Simulation summary

Within MS2, GaTa3 in Pm-3n is found to have a density of states within about 0.2 eV of the Fermi energy of 1.376 states/eV per atom.

ScLa3 in Imm2 (+2.4% axial strain along [010] at fixed cross-section) was studied in GGA-PBEsol (remark: doubtful: the average over energy may be far from the value at the Fermi level itself, and can even change the other way), where its density of states within about 0.2 eV of the Fermi energy equals 1.722 states/eV per atom.

Within r²SCAN, Cu5Co3 in P-6m2 (at 12 GPa) is found to have a density of states within about 0.2 eV of the Fermi energy of 0.778 states/eV per atom, a spin polarization P close to the Fermi level of -64.55 % and a maximum atom-resolved spin moment of 1.789 μ_B.

Within LDA, PbLiH3 in Pm-3m is found to have a density of states within about 0.2 eV of the Fermi energy of 0.156 states/eV per atom, an arithmetic mean of the Voigt and Reuss shear moduli of 21.55 GPa, a VRH Young's modulus of 56.73 GPa, an elastic stiffness constant C11 of 64.55 GPa, an elastic stiffness constant C12 of 44.98 GPa and an elastic stiffness constant C44 of 36.27 GPa.

Within LDA, NbTiPb2O6 in P4/mmm is found to have a density of states within about 0.2 eV of the Fermi energy of 0.253 states/eV per atom and a maximum atom-resolved spin moment of 0.000 μ_B.

ZrN in Fm-3m (at the lattice parameters of TiN) was studied in r²SCAN, where its density of states within about 0.2 eV of the Fermi energy equals 0.252 states/eV per atom and its Fermi-surface average of vF equals 12.54 10⁵ m/s.

Ga2Al2N3As in P3m1 was studied in SCAN (remark: doubtful: the average over energy may be far from the value at the Fermi level itself, and can even change the other way), where its density of states within about 0.2 eV of the Fermi energy equals 0.099 states/eV per atom.

NiPdPtFe in Pmmm was studied in GGA-PBE, where its density of states within about 0.2 eV of the Fermi energy equals 0.837 states/eV per atom, its Fermi-surface average of vF equals 3.332 10⁵ m/s, its spin polarization P close to the Fermi level equals -53.44 % and its maximum atom-resolved spin moment equals 3.092 μ_B.

In experiments on Mo (Im-3m), the shear modulus is 126 GPa (bcc), the Young's modulus is 331 GPa (wire), the C11 is 463 GPa (bcc) and the C12 is 176 GPa (bcc). Mo in Im-3m was studied in LDA, where its density of states within about 0.2 eV of the Fermi energy equals 0.619 states/eV per atom, its Fermi-surface average of vF equals 8.158 10⁵ m/s, its arithmetic mean of the Voigt and Reuss shear moduli equals 128.7 GPa, its VRH Young's modulus equals 336.6 GPa, its elastic stiffness constant C11 equals 512.0 GPa and its elastic stiffness constant C12 equals 180.4 GPa.

Within GGA-PBE, Cd4CaBaSb4 in P2/m (+4.5% axial strain along [010] at fixed cross-section) (remark: doubtful) is found to have a density of states within about 0.2 eV of the Fermi energy of 0.043 states/eV per atom.

Pt2S3Se in P3m1 was studied in LDA (remark: doubtful), where its density of states within about 0.2 eV of the Fermi energy equals 0.128 states/eV per atom.

Within WC, Cu2Ga3Al3 in P-4m2 is found to have a density of states within about 0.2 eV of the Fermi energy of 0.323 states/eV per atom.

Within PBE+D3(BJ), NbSSe in P-3m1 (at the lattice parameters of MoSSe) is found to have a density of states within about 0.2 eV of the Fermi energy of 0.835 states/eV per atom, an arithmetic mean of the Voigt and Reuss shear moduli of 27.75 GPa, a VRH Young's modulus of 71.39 GPa, an elastic stiffness constant C11 of 198.6 GPa, an elastic stiffness constant C12 of 69.27 GPa and an elastic stiffness constant C13 of 14.55 GPa.

AlB2-type HfB2 (uniaxial strain ε = -1.5% along [0001]) was studied in r²SCAN, where its density of states within about 0.2 eV of the Fermi energy equals 0.090 states/eV per atom, its elastic strain energy equals 3.335 meV atom⁻¹ and its longitudinal stress in uniaxial tension (+) or compression (−) equals -6.440 GPa.

SnHgN2 in R3m (uniaxial strain ε = +2.4% along [11-20]) was studied in GGA-PBEsol, where its density of states within about 0.2 eV of the Fermi energy equals 0.235 states/eV per atom, its Fermi-surface average of vF equals 1.835 10⁵ m/s, its elastic strain energy equals 1.783 meV atom⁻¹ and its longitudinal stress in uniaxial tension (+) or compression (−) equals 1.623 GPa.

Within rVV10, Ni3PtGeSi3 in Pm (under biaxial strain of +1.6% in the (001) plane) is found to have a density of states within about 0.2 eV of the Fermi energy of 0.331 states/eV per atom, an elastic strain energy of 4.687 meV atom⁻¹ and an avg. in-plane stress (+ = tension) of 3.374 GPa.

Within GGA-PBEsol, Co6TaTi in P4/mmm is found to have a density of states within about 0.2 eV of the Fermi energy of 1.061 states/eV per atom.

Within LAK, HfFe2BaO6 in P4/mmm is found to have a density of states within about 0.2 eV of the Fermi energy of 0.299 states/eV per atom, a spin polarization P close to the Fermi level of -41.52 % and a maximum atom-resolved spin moment of 3.970 μ_B.

Within LDA, body-centered tetragonal Sn in I4/mmm (uniaxial strain ε = -1.2% along [100]) is found to have a density of states within about 0.2 eV of the Fermi energy of 0.544 states/eV per atom and a Fermi-surface average of vF of 14.96 10⁵ m/s.

layered perovskite VSr2O4 (+1.5% (110) biaxial strain, out-of-plane dimension fixed) was studied in SCAN, where its density of states within about 0.2 eV of the Fermi energy equals 0.294 states/eV per atom, its spin polarization P close to the Fermi level equals 98.93 % and its maximum atom-resolved spin moment equals 1.000 μ_B.

Sn5As3 in R3m was studied in GGA-PBE, where its density of states within about 0.2 eV of the Fermi energy equals 0.572 states/eV per atom.

Experimentally, Ni (Fm-3m) has an ordered moment of 0.62 μB (for Ni, neutron scattering). Within GGA-PBE, Ni in Fm-3m is found to have a density of states within about 0.2 eV of the Fermi energy of 1.640 states/eV per atom, a Fermi-surface average of vF of 2.873 10⁵ m/s, a spin polarization P close to the Fermi level of -78.74 % and a maximum atom-resolved spin moment of 0.638 μ_B.

Within optB88-vdW, MnCuSrAs2 in I-4m2 is found to have a density of states within about 0.2 eV of the Fermi energy of 0.377 states/eV per atom, a spin polarization P close to the Fermi level of 28.10 % and a maximum atom-resolved spin moment of 3.462 μ_B.

MnCu3KS4 in P-43m was studied in GGA-PBEsol, where its density of states within about 0.2 eV of the Fermi energy equals 0.581 states/eV per atom, its spin polarization P close to the Fermi level equals 100 % and its maximum atom-resolved spin moment equals 2.439 μ_B.

Within r²SCAN, Zn2HfSr in P4/mmm (uniaxial strain ε = -2% along [001]) is found to have a density of states within about 0.2 eV of the Fermi energy of 0.473 states/eV per atom.

Within LDA, PbWSe4 in P2/m (on the lattice of SnWSe4) is found to have a density of states within about 0.2 eV of the Fermi energy of 0.373 states/eV per atom.

Within RPBE, CoPtSn4 in P4/mmm is found to have a density of states within about 0.2 eV of the Fermi energy of 0.420 states/eV per atom, an arithmetic mean of the Voigt and Reuss shear moduli of 36.82 GPa, a VRH Young's modulus of 97.54 GPa, an elastic stiffness constant C11 of 139.3 GPa, an elastic stiffness constant C12 of 72.77 GPa and an elastic stiffness constant C13 of 63.48 GPa.

Co3Mo3Ta2 in Amm2 was studied in r²SCAN, where its density of states within about 0.2 eV of the Fermi energy equals 1.166 states/eV per atom.

GeSi4C5 in R3m was studied in r2SCAN+rVV10, where its density of states within about 0.2 eV of the Fermi energy equals 0.158 states/eV per atom.

CoNi2Sn6 in I4/mmm (-2.4% biaxial strain in the (001) plane) was studied in TPSS, where its density of states within about 0.2 eV of the Fermi energy equals 0.365 states/eV per atom.

Ti3WSi4 in Pmm2 (uniaxial strain ε = -3% along [001]) was studied in optB88-vdW, where its density of states within about 0.2 eV of the Fermi energy equals 0.510 states/eV per atom.

Within GGA-PBE, CoHfSi4 in Amm2 (at the lattice parameters of HfTiSi4) is found to have a density of states within about 0.2 eV of the Fermi energy of 0.554 states/eV per atom.